| formula | symmetry | case | theory | V/N [Å3/atom] | experimental value |
|---|---|---|---|---|---|
| α-nitrogen (N) | - | at 3 GPa | r2SCAN+D3(BJ) | 15.4 | - |
| Ru2NiPdP2 | P-4m2 | - | HSE06 | 13.3 | - |
| Nb2PtS4Se2 | P3m1 | - | GFN1-xTB (tight binding) | 16.4 | - |
| CuAu-ordered GaAlAs2 | P-4m2 | - | GGA-PBEsol | 22.8 | - |
| Cs3AgAuCl2Br3 | I4mm | - | r²SCAN | 37.4 | - |
| CaSe3 | Pc | - | HSE06 | 26.3 | - |
| HfMo4Sc | F-43m | - | SCAN | 17.8 | - |
| C2Nb4SSn | P-6m2 | - | rVV10 | 15.3 | - |
| N2TaY | P6_3/mmc | - | AM05 | 11.8 | - |
| AgAl6IrNi2Pt2 | I4mm | - | r²SCAN | 13.6 | - |
| N3NbTi2 | I4/mmm | - | LDA | 9.5 | - |
| Ni2In-type magnesium stannide | - | - | PBEsol+D3 | 22.6 | Mg2Sn (Fm-3m): volume = 25.80 Å³/atom (diffraction) |
| Cd3Mg3Se2Te4 | P3m1 | - | HSE06 | 32.0 | - |
| Cu2SiS3 | Imm2 | - | HSE06 | 17.8 | - |
| NbRuIrCo | Pmmm | +0.8% biaxial strain in the (001) plane | r²SCAN | 13.9 | - |
| Sr3Al2P4 | C2/c | - | GGA-PBEsol | 24.3 | - |